compound  space group  method  remark  result  experimental value
Ag1 Cu3 O2 P1  P1, #1  r²SCAN+rVV10  the magnetic order is undecided  net magnetization 0.00 μB/atom  -
Al1 Cu2 Fe1 O5  P-1, #2  r²SCAN+U  -  volumetric mass density 5.24 g/cc; formation energy with respect to competing phases 81 meV per atom  -
bismuth iron oxide  P63cm, #185  r²SCAN+rVV10  -  atomic volume 13.2 A^3/atom  BiFeO3 (R3c): volume = 12.48 Å³/atom (diffraction)
Er1 H1 O1 Se1  P21/m, #11  r²SCAN+rVV10  -  volumetric mass density 6.17 g/cc; formation energy with respect to competing phases 57 meV per atom  -